Calculated properties

r²SCAN predicts that BCo₂Fe₂Sm (No. 35) has an E_f of -0.2 eV per atom.

r²SCAN+rVV10 predicts that BaO₂Tl₂ (No. 166) has an E_f of -1.5 eV per atom.

r²SCAN predicts that SrCaO2 (Pnma) has an E_f of -3.0 eV per atom.

r²SCAN gives CaRh₂Si (No. 194) an E_f of -0.9 eV per atom.

r²SCAN gives BaSrAuN (Cmcm) an E_f of -0.8 eV per atom.

HSE06 gives TiTe7S8O32 (P1) an E_f of -1.1 eV per atom.

r²SCAN+U gives Rb2Zn2Mo3O12 (P21/c) an E_f of -2.0 eV per atom.

r²SCAN+rVV10 predicts that zinc-blende CdTe has an E_f of -0.5 eV per atom. Measurements on CdTe (F-43m) find a formation enthalpy of -22.1 kcal/mol (zincblende).

r²SCANh predicts that Cu₁₁NaO₁₆P₄ (No. 8) has an E_f of -1.4 eV per atom.

r²SCAN predicts that C₄Ta₃Zr (No. 65) has an E_f of -0.8 eV per atom.

r²SCAN0 predicts that paraelectric Al₂BaO₄ has an E_f of -3.4 eV per atom. Measurements on Al2BaO4 (P63) find a formation enthalpy of -2324 kJ/mol, or -3.441 eV/atom (298 K, Kubaschewski's thermochemical tables).

r²SCAN predicts that AlFe₁₄V (No. 65) has an E_f of -0.1 eV per atom.

r²SCAN predicts that B₂NbW (No. 38) has an E_f of -0.6 eV per atom.

r²SCAN+U gives Zn2V3O8 (P31c) an E_f of -2.2 eV per atom.

r²SCAN0 gives O₂₈SSi₇Y₈ (No. 8) an E_f of -3.4 eV per atom.

r²SCAN predicts that O₆PbSrTi₂ (No. 38) has an E_f of -3.0 eV per atom.